DFT results

We ran PBEsol on the ordered AlP₀.₂As₀.₈(100) surface (I-4, No. 82) (8.9 Å film) and found that its conduction band minimum below the vacuum level is 4.6 eV. We ran rSCAN on Cu substituting for Be in BeF2 (P6222) (1 in 9) and found that its total spin moment per cell is 1 μ_B and its maximum local spin moment is 0.783 μ_B. In the lab, Cr2Te3 (P-31c) shows a volume of 24.27 Å³/atom (diffraction). When Cr₂Te₃ (dichromium tritelluride) (R-3, No. 148) is calculated with PET-OMat-S (machine-learned potential), the average volume per atom is 25 Å^3/atom. We ran r2SCAN on Ga_Ge (4-fold site) in ordered Ge₂.₅Si₀.₅N₄ (F-43m, No. 216) (1 in 10) and found that its total spin moment per cell is 1 μ_B and its maximum local spin moment is 0.105 μ_B. When Mn_Fe (4-fold site) in Fe₃O₄ (triiron tetraoxide) (Fd-3m, No. 227) (1 in 12) is calculated with WC (remark: not the ground state), the density of electronic states g(E) within roughly 0.4 eV on either side of the Fermi level is 0.819 states/eV per atom, the electron spin polarization in an energy window around EF is -85.86 %, the total spin moment per cell is 25 μ_B and the maximum local spin moment is 3.971 μ_B. We ran PBE0@PBE on the BrCs₃I₂(100) surface (Cmmm, No. 65) (12.6 Å film) and found that its conduction band minimum below the vacuum level is 0.8 eV. We ran PBEsol on a neutral O interstitial in Ga2AlN2P (P3m1) (36-atom cell) and found that its maximum atomic displacement in the host lattice is 0.520 Å. We ran PBEsol on a (110) film of Au (about 9 Å thick) and found that its a is 2.902 Å and its cell parameter along the b axis is 4.104 Å. In experiments on In0.4Ga0.6P (alloy, F-43m), the band gap is 1.85 eV (approximate; 30-35 nm film made by In ion implantation of GaP(111) and annealing). We ran HSE06@PBE on the ordered In₀.₄Ga₀.₆P(010) surface (Cm, No. 8) (6.0 Å film) and found that its theoretical bandgap energy is 1.2 eV. When a (110)-oriented surface of CaSeO₃ (calcium selenite) (Pnma, No. 62) (10.3 Å film) is calculated with PBE, the ionization potential (IP) is 6.1 eV. When ordered Mg₀.₆Zn₀.₄O (C2/m, No. 12) is calculated with SevenNet-0 (machine-learned potential), the bulk modulus K is 154 GPa. When the ordered Mg₀.₂₅Cd₀.₅Zn₀.₂₅O(11-20) surface (P3m1, No. 156) (5.1 Å film) is calculated with PBEsol, the theoretical minimum vertical band gap is 1.159 eV. We ran r2SCAN on S_O (3-fold site) in ZrO₂ (zirconium(IV) oxide) (Pca2₁, No. 29) (1 in 16) and found that its a is 5.354 Å, its cell parameter along the b axis is 5.154 Å, its lattice constant c is 5.130 Å, its avg. dopant–NN distance (3 neighbors) is 2.438 Å and its relative change in volume per atom is 3.376 %. When the ordered Ge₀.₅Si₀.₅O₂(100) surface (Pmn2₁, No. 31) (8.3 Å film) is calculated with PBEsol (remark: doubtful: it includes the strain energy of another functional's geometry), the specific surface energy is 2.2 J/m^2. When the ordered Hg₀.₈Zn₀.₂Se(11-20) surface (R3m, No. 160) (8.7 Å film) is calculated with PET-OMAD-S (machine-learned potential), the specific surface energy is 0.2 J/m^2. When the (100) surface of WFeCo2P2 (Pmn21) (7.2 Å film) is calculated with PBEsol, the magnetic moment is 0.3 Bohr magnetons per atom. We ran PET-OMat-S+D3(BJ) (machine-learned potential) on neutral Hᵢ in epsilon-indium(II) selenide (P-6m2, No. 187) (under -2% of biaxial strain in the (0001) plane, 32-atom cell, In-rich) and found that its energy of formation is 0.9 eV. We ran PBEsol on the RhRu₂(001) surface (C2/c, No. 15) (6.4 Å film) (remark: doubtful: it includes the strain energy of another functional's geometry) and found that its specific surface energy is 2.9 J/m^2. Experimentally, bulk CeS (cubic, Fm-3m) has a band gap of 0 eV (metallic, no gap). We ran r2SCAN+D4 on the rock-salt cerium monosulfide(110) surface (7.9 Å film) and found that its theoretical bandgap energy is 0.0 eV. When half-Heusler AuScSn (F-43m, No. 216) is calculated with r2SCAN, the theoretical largest spacing between adjacent energy levels near the Fermi level is 0.238 eV and the theoretical ε(lowest unoccupied) − ε(highest occupied) is 0.238 eV. When a sheet of FeCoSeTe (Pmm2) (2 layers) is calculated with rev-vdW-DF2 (remark: doubtful), the work function is 4.0 eV. We ran LDA on a 2D sheet of CuGaI₄ (C2/m, No. 12) (3 layers) and found that its theoretical bandgap energy is 0.0 eV. We ran r2SCAN on the Ge₂MoSi₂Ti(110) surface (F222, No. 22) (4.2 Å film) (remark: doubtful: it includes the strain energy of another functional's geometry) and found that its specific surface energy is 1.3 J/m^2. We ran PBEsol on the AsIr₂S₂Sb(001) surface (P2₁, No. 4) (11.8 Å film) and found that its conduction band minimum below the vacuum level is 4.6 eV.